{"formula": "NbSn2PtS8", "sg": "P2/m", "xc": "r2SCAN+D3(BJ)", "E_f [eV per atom]": -0.67}
{"formula": "RuCa3O6", "sg": "R-3", "xc": "r2SCAN+D3(BJ)-ATM", "max. atomic spin moment ms [Bohr magnetons]": 1.299}
{"formula": "ordered In0.25Ga0.75N", "sg": "Pmm2", "case": "neutral Ga-on-In antisite (GaIn), 32-atom supercell", "lab value": "In0.25Ga0.75N (alloy, P63mc): band gap = 2.55 eV (film, 105 nm, 295 K, optical transmission)", "xc": "DFT-LDA", "calculated largest energy gap near the Fermi level [eV]": 1.087, "calculated ε(lowest unoccupied) − ε(highest occupied) [eV]": 1.087}
{"formula": "NaLiTe", "sg": "P-62m", "case": "Bi substituting for Te (next to 6 Li and 3 Na), 16.7% Bi", "xc": "r2SCAN meta-GGA", "lattice parameter a [angstrom]": 7.455, "unit cell dimension c [angstrom]": 4.639, "average distance from the dopant site to its 9 nearest neighbors [angstrom]": 3.091, "per-atom volume change ΔV/V0 [%]": 0.901}
{"formula": "AuBa2Se", "sg": "Pmmn", "xc": "SOGGA", "electronic DOS in a window of about ±0.2 eV centered on the Fermi energy [states/eV per atom]": 0.508}
{"formula": "YScS3", "sg": "Cmcm", "xc": "DFT (PBEsol)", "strong optical absorption onset E_onset at 10 μm⁻¹ [eV]": 2.312, "power reflection coefficient at 589 nm [%]": 31.33, "RI at 589 nm": 3.513, "optical constant k at λ = 589 nm": 0.313, "RI at 193 nm": 1.872, "optical constant k at λ = 193 nm": 2.125}
{"formula": "PdIr5(10-10) slab", "sg": "P-3m1", "case": "thickness t = 4.7 Å", "xc": "r2SCAN meta-GGA", "vacuum work function [eV]": 5.30}
{"formula": "Cu3AgPt", "sg": "I4mm", "case": "neutral H interstitial defect (H_i), 25-atom cell, chemical potentials of the pure elements", "xc": "r2SCAN+SOC", "remark": "doubtful: it includes the strain energy of another functional's geometry", "formation enthalpy [eV]": 0.26}